Calculated properties

According to GFN1-xTB (tight binding), 2H-NbSe₂ [P6₃/mmc] (+4.5% biaxial strain parallel to (0001)) (remark: without LO-TO splitting) has a top zone-centre optical mode of 230 cm⁻¹.
According to PBEsol, K₂P₂SO₅ [Imm2] (remark: without LO-TO splitting) has a top zone-centre optical mode of 1233 cm⁻¹.
At the PBEsol level, In₂Y₄O [I4/mmm] (remark: without LO-TO splitting) shows a top zone-centre optical mode of 428 cm⁻¹.
At the HSE06 level, Zn₄HgCdSe₆ [P3m1] (remark: without LO-TO splitting) shows a top zone-centre optical mode of 236 cm⁻¹.
At the PBEsol level, BiSc₂O₂ [I4/mmm] (remark: without LO-TO splitting) shows a top zone-centre optical mode of 586 cm⁻¹.
According to PBEsol, TlCuSSe [I2₁2₁2₁] (remark: without LO-TO splitting) has a top zone-centre optical mode of 294 cm⁻¹.
At the PBEsol level, TaTiHfN₃ [I4mm] (remark: without LO-TO splitting) shows a top zone-centre optical mode of 645 cm⁻¹.
According to PBEsol, V₂Ta₃ [I4/mmm] (remark: without LO-TO splitting) has a top zone-centre optical mode of 232 cm⁻¹.
According to PBEsol, In₃Nb₅ [Cmmm] (remark: without LO-TO splitting) has a top zone-centre optical mode of 239 cm⁻¹.
According to N12, FeAsTe [P21/c] (-3% uniaxial strain along [010]) (remark: without LO-TO splitting) has a top zone-centre optical mode of 359 cm⁻¹.
According to HSE06, W₂Si₃C₅ [P3m1] (remark: without LO-TO splitting) has a top zone-centre optical mode of 824 cm⁻¹.
At the PBEsol level, Au₂BaP₄ [I4/mmm] (remark: without LO-TO splitting) shows a top zone-centre optical mode of 447 cm⁻¹.
According to PBEsol, HfGeO₄ [Cmmm] (remark: without LO-TO splitting) has a top zone-centre optical mode of 797 cm⁻¹.
According to PET-MAD-S 1.6+D3(BJ) (machine-learned potential), In₂SSe₂ [Imm2] (remark: without LO-TO splitting) has a top zone-centre optical mode of 346 cm⁻¹.
At the r2SCAN level, ZnAg₂SiS₄ [Pmn2₁] (+1% biaxial strain parallel to (001)) (remark: without LO-TO splitting) shows a top zone-centre optical mode of 523 cm⁻¹.
According to PET-OMat-S (machine-learned potential), VPt3 [Pm-3m] (remark: without LO-TO splitting) has a top zone-centre optical mode of 174 cm⁻¹.
At the PBEsol level, Al₂AsSb [P3m1] (remark: without LO-TO splitting) shows a top zone-centre optical mode of 354 cm⁻¹.
At the r2SCAN level, InPO₄ [Cmmm] ([010]–[100] shear strain: +3.6%) (remark: without LO-TO splitting) shows a top zone-centre optical mode of 873 cm⁻¹.
Experimentally, SrO2 (I4/mmm) has a highest zone-centre phonon of 865 cm⁻¹ (powder, Raman). According to vdW-DF2, SrO2 [Immm] (remark: without LO-TO splitting) has a top zone-centre optical mode of 757 cm⁻¹.
At the rVV10 level, ZrSeTe [C2/m] (uniaxially strained by -0.8% along [100]) (remark: without LO-TO splitting) shows a top zone-centre optical mode of 222 cm⁻¹.
At the MACE-MPA-0 (machine-learned potential) level, CsLiMgS2 [C2/m] (remark: without LO-TO splitting) shows a top zone-centre optical mode of 386 cm⁻¹.
According to r2SCAN, Al₅Sb₃As₂ [Cm] (+1.5% biaxial strain parallel to (001)) (remark: without LO-TO splitting) has a top zone-centre optical mode of 341 cm⁻¹.
At the PBEsol level, Al2TeSSe [Cc] (on the lattice of Ga2TeSSe) (remark: without LO-TO splitting) shows a top zone-centre optical mode of 458 cm⁻¹.
At the SevenNet-l3i5+D3(BJ) (machine-learned potential) level, ZnBeGe₂As₄ [I4̄] (remark: without LO-TO splitting) shows a top zone-centre optical mode of 517 cm⁻¹.
According to vdW-DF, HgP2 [P63/mmc] (at 4 GPa) (remark: doubtful: it relaxed to a cell whose proportions differ from the given one's by over 8%; without LO-TO splitting) has a top zone-centre optical mode of 462 cm⁻¹.
According to PET-OMat-S (machine-learned potential), BiMgNaO₄ [I4̄] (20 GPa) (remark: without LO-TO splitting) has a top zone-centre optical mode of 639 cm⁻¹.
At the GFN1-xTB (tight binding) level, fluorite-type NiSi₂ (+0.75% biaxial strain parallel to (110)) (remark: without LO-TO splitting) shows a top zone-centre optical mode of 196 cm⁻¹.
At the HSE06 level, L12 NiPt3 [Pm-3m] (remark: doubtful; without LO-TO splitting) shows a top zone-centre optical mode of 201 cm⁻¹.
At the r2SCAN level, D019 Fe3Ga [P63/mmc] (remark: without LO-TO splitting) shows a top zone-centre optical mode of 306 cm⁻¹.
At the PET-OMAD-S (machine-learned potential) level, GaKS₃ [Cmc2₁] (remark: without LO-TO splitting) shows a top zone-centre optical mode of 443 cm⁻¹.
At the rev-vdW-DF2 level, BiCa₂Sb₂ [Immm] (-1.2% biaxial strain parallel to (100)) (remark: without LO-TO splitting) shows a top zone-centre optical mode of 186 cm⁻¹.
At the PBEsol level, GeSi₅C₆ [C222] (remark: without LO-TO splitting) shows a top zone-centre optical mode of 864 cm⁻¹.